First-principles data

crystal & symmetry & system & functional & remark & cell volume per atom [Å³/atom] & experiment \\
\hline
Sn6S (tin sulfide) & #163 & +0.5% (0001) biaxial strain & rev-vdW-DF2 & - & 26.5 & - \\
W2SeTe3 & #156 & -1.5% strain applied along the [1-100] axis & rev-vdW-DF2 & - & 23.9 & - \\
Sr2TiVO6 (strontium titanium vanadium oxide) & #123 & - & PBE & - & 11.9 & - \\
NaAuCl2 & P4/mmm & - & PBE & - & 22.3 & - \\
Cd3ZnSe4 (cadmium zinc selenide) & #156 & -2.25% (0001) biaxial strain & PBEsol & - & 26.0 & - \\
K4Cl3Br & #166 & - & PET-MAD-S 1.6 (machine-learned potential) & - & 32.3 & - \\
GeSi2N4 & #6 & +1% (001) biaxial strain & PBE & - & 11.5 & - \\
lutetium orthotantalate & #115 & - & PBE & - & 11.3 & LuTaO4 (P2/c): volume 11.92 Å³/atom (diffraction) \\
GeTiO4 & #115 & - & PBE & - & 10.2 & - \\
lead ferrotantalate & #25 & - & PBE & not the ground state & 13.4 & - \\
InGaSb2 (indium gallium antimonide) & #156 & -3% (10-10) biaxial strain & PBEsol & - & 30.4 & - \\
NbTiIr4 & F-43m & - & PET-MAD-S 1.6 (machine-learned potential) & - & 16.0 & - \\